HSE06 hybrid DFT gives a (1 0 0) slab of RbO8 (C2/m) (7.0 Å slab) a calculated band gap of 0.00 eV.

DFT-LDA predicts that Ni (nickel) has a density of states N(E) averaged over approximately E_F ± 0.2 eV of 1.702 states/eV per atom, an average band velocity magnitude at E_F of 2.780 10⁵ m/s, a spin polarization P close to the Fermi level of -79.41 % and a largest local spin magnetic moment μ_spin of 0.622 Bohr magnetons. When Ni (Fm-3m) is measured, the ordered moment is 0.6 μB (for Ni, reduced to saturation at 0 K).

r2SCAN meta-GGA gives Ag7Cu5Ti4 (P-43m) a ρ of 8.611 g/cm^3, a nearest-neighbor distance averaged over all atoms of 2.657 Å, a cell length a of 6.247 Å, an average distance from Cu to its 8 nearest neighbors of 2.687 Å and an average distance from Ag to its 8 nearest neighbors of 2.720 Å.

DFT (PBEsol) predicts that La_Sr (14-fold site) in Ga5InSr3Ba2 (P-6m2) (1 in every 12 substituted) has a density of states N(E) averaged over approximately E_F ± 0.4 eV of 0.583 states/eV per atom.

r2SCAN meta-GGA gives a (0 1 0) slab of GaIn2P2Sb (Cm) (8.4 Å slab) a calculated smallest direct gap of 1.412 eV.

HISS predicts that a (0 0 1) slab of CdBaS2 (Pnma) (6.9 Å slab) has a calculated band gap of 3.56 eV.

PET-MAD-S 1.6 (machine-learned potential) predicts that ordered Ba0.5Ca0.5ZnSn (P-3m1) (remark: doubtful: it relaxed to a cell whose proportions differ from the given one's by over 8%) has a C44 of 29.11 GPa, a Poisson's ratio (Voigt–Reuss–Hill average) of 0.208, a longitudinal wave velocity of the polycrystalline aggregate of 3.888 km/s, an aggregate shear-wave velocity V_S of 2.361 km/s and a Debye temperature Θ_D from the average sound velocity of 255.8 K.

AM05 predicts that YCu2O4 (I41/a) (remark: doubtful: the run may have ended in a false, metastable or unconverged electronic or spin state) has a magnetic moment per atom of 0.00 Bohr magnetons per atom.

r2SCAN meta-GGA predicts that YSeF (yttrium selenide fluoride) (P4/nmm) has a formation energy from the elements of -3.20 eV/atom.

DFT (PBEsol) predicts that Mg_Na in CrLi2NaO4 (I-42m) (1 in every 4 substituted) has a density of states N(E) averaged over approximately E_F ± 0.4 eV of 0.312 states/eV per atom, a spin polarization P close to the Fermi level of 99.44 %, a total spin magnetic moment of the cell of 5 Bohr magnetons and a largest local spin magnetic moment μ_spin of 1.133 Bohr magnetons.

DFT (PBEsol) gives a (1 0 0) slab of InAg5Au4 (C2/m) (21.7 Å slab) a surface formation energy of 1.18 J/m².

PBEsol+DMFT gives a (1 1 0) slab of Zn2PdNb (P4/mmm) (4.1 Å slab) a largest lasting magnetic moment of any d shell in the paramagnetic regime of 0.366 Bohr magnetons, a maximum instantaneous local moment of a d shell of 1.865 Bohr magnetons and a m*/m_band of 1.194.